Calculated properties

## cubic CsF6LiTl2 (F-43m)
HSE06 hybrid DFT results
computed minimum vertical gap between the valence and conduction bands: 4.87 eV

## hexagonal thorium oxyfluoride (P6_3/mmc)
HSE06 hybrid DFT results
computed minimum vertical gap between the valence and conduction bands: 7.19 eV
crystallographic density Dx: 9.19 g/cm^3
E_hull (compound itself excluded from the hull): 46 meV per atom
observed: ThOF2 (phase not stated): density = 9.1 g/cm³

## orthorhombic AlHTe (Pnnm)
HSE06 hybrid DFT results
computed minimum vertical gap between the valence and conduction bands: 3.76 eV
crystallographic density Dx: 3.51 g/cm^3
E_hull (compound itself excluded from the hull): 23 meV per atom

## ZnMn2S3 (Cm)
r²SCAN+rVV10 results
computed minimum vertical gap between the valence and conduction bands: 1.92 eV

## CsHgScTe3 (Cmcm)
HSE06 hybrid DFT results
computed minimum vertical gap between the valence and conduction bands: 1.51 eV

## tetragonal indium diiodide (I4_1)
DFT (PBE) results
computed minimum vertical gap between the valence and conduction bands: 1.75 eV

## rhombohedral Ag3I5 (R-3m)
HSE06 hybrid DFT results
computed minimum vertical gap between the valence and conduction bands: 1.17 eV

## monoclinic Br6Ca5Sn (C2/m)
HSE06 hybrid DFT results
computed minimum vertical gap between the valence and conduction bands: 1.85 eV

## tetragonal GaReSi (P4/nmm)
HSE06 hybrid DFT results
computed minimum vertical gap between the valence and conduction bands: 1.29 eV

## cubic F6NaRb2Sn (Fm-3m)
r2SCAN meta-GGA results
computed minimum vertical gap between the valence and conduction bands: 0.72 eV

## erniggliite (As2S6SnTl2)
HSE06 hybrid DFT results
computed minimum vertical gap between the valence and conduction bands: 1.78 eV
observed: band gap = 1.68 eV (powder, diffuse reflectance)

## trigonal CdMg2P2 (P-3m1)
HSE06 hybrid DFT results
computed minimum vertical gap between the valence and conduction bands: 1.72 eV

## tetragonal AgAl2LiTe4 (I-4)
HSE06 hybrid DFT results
computed minimum vertical gap between the valence and conduction bands: 2.78 eV

## S2N2 (P21/c)
HSE06 hybrid DFT results
computed minimum vertical gap between the valence and conduction bands: 4.07 eV

## triclinic KS3Sn (P-1)
HSE06 hybrid DFT results
computed minimum vertical gap between the valence and conduction bands: 2.49 eV

## monoclinic Na3O4Ru (P2/c)
r2SCAN meta-GGA results
computed minimum vertical gap between the valence and conduction bands: 1.59 eV

## orthorhombic ClCrFI (Fddd)
r²SCAN+U results
computed minimum vertical gap between the valence and conduction bands: 1.51 eV

## rhombohedral Ag3Cs2P2Rb (R-3m)
HSE06 hybrid DFT results
computed minimum vertical gap between the valence and conduction bands: 2.18 eV

## triclinic H3I4NP2 (P1)
HSE06 hybrid DFT results
computed minimum vertical gap between the valence and conduction bands: 3.02 eV

## monoclinic bismuth oxyfluoride (Cc)
HSE06 hybrid DFT results
computed minimum vertical gap between the valence and conduction bands: 5.23 eV
crystallographic density Dx: 6.16 g/cm^3
E_hull (compound itself excluded from the hull): 126 meV per atom
observed: BiOF (matlockite (PbFCl) type, P4/nmm): band gap = 3.6 eV; BiOF (zavaritskite, P4/nmm): density = 9 g/cm³ (synthetic)

## tetragonal BeF4H2 (I-42d)
DFT (PBE) results
computed minimum vertical gap between the valence and conduction bands: 7.92 eV

## orthorhombic CrMn2Rb2S4 (Ibam)
r2SCAN meta-GGA results
computed minimum vertical gap between the valence and conduction bands: 0.54 eV

## cubic AsNa3Se3 (P2_13)
r²SCAN+rVV10 results
computed minimum vertical gap between the valence and conduction bands: 2.37 eV

## KGe2Cl5 (I4/mcm)
HSE06 hybrid DFT results
computed minimum vertical gap between the valence and conduction bands: 3.62 eV

## MgRuF6 (R-3)
r2SCAN meta-GGA results
computed minimum vertical gap between the valence and conduction bands: 0.64 eV

## rhombohedral AlScSe3 (R3c)
HSE06 hybrid DFT results
computed minimum vertical gap between the valence and conduction bands: 2.38 eV

## N2H3I3 (P21/m)
r²SCAN+D4 results
computed minimum vertical gap between the valence and conduction bands: 1.14 eV

## tetragonal As3Mg2Mn2Rb (P4mm)
r²SCAN+rVV10 results
computed minimum vertical gap between the valence and conduction bands: 0.90 eV

## orthorhombic Bi2CuTe4Tl (Cmc2_1)
HSE06 hybrid DFT results
computed minimum vertical gap between the valence and conduction bands: 0.94 eV

## Cs2SiN2 (C2/m)
HSE06 hybrid DFT results
computed minimum vertical gap between the valence and conduction bands: 2.13 eV

## La2Lu2Hf3O12 (P1), no spin
DFT (PBE) results
computed minimum vertical gap between the valence and conduction bands: 4.01 eV

## monoclinic BCl3Eu3N2 (C2)
r2SCAN meta-GGA results
computed minimum vertical gap between the valence and conduction bands: 0.40 eV